DFT results

Al3CuPtCo [Pmm2] by PET-OMat-S (machine-learned potential) => volume 16 Å³/atom
W2Ta [Cmmm] by r2SCAN meta-GGA => density of states within about 0.2 eV of the Fermi level 0.424 states/eV per atom
bismuth selenide (Bi2Se3) [C2/m], under an applied pressure of 2 GPa by GFN1-xTB (tight binding) => volume 24 Å³/atom; vs experimental value: Bi2Se3 (R-3m) at ambient pressure: volume = 28.38 Å³/atom (diffraction)
Rb2O8IBr [I-4m2], under an applied pressure of 7.5 GPa by HSE06 hybrid DFT => lattice constant a 5.375 Å, lattice constant c 13.34 Å, density 4.359 g/cm³, mean distance to the nearest neighbour 1.848 Å, shortest distance from Rb to its first shell of neighbours 2.666 Å, longest distance from Rb to its first shell of neighbours 3.120 Å
TaAlPb2O6 [P4/mmm] by LDA (VWN) => hole mass (harmonic mean over directions) 0.461 m_e
Be4HgSe2Te3 [R3m] by r2SCAN meta-GGA (remark: doubtful) => mean electron effective mass 0.49 m_e
Ga8N4P2SbAs [Cm] by HSE06 hybrid DFT => formation energy -0.1 eV/atom
Ni5Pd3 [P4/mmm] by EAM (force field) (remark: without LO-TO splitting) => highest zone-center phonon frequency 272 cm-1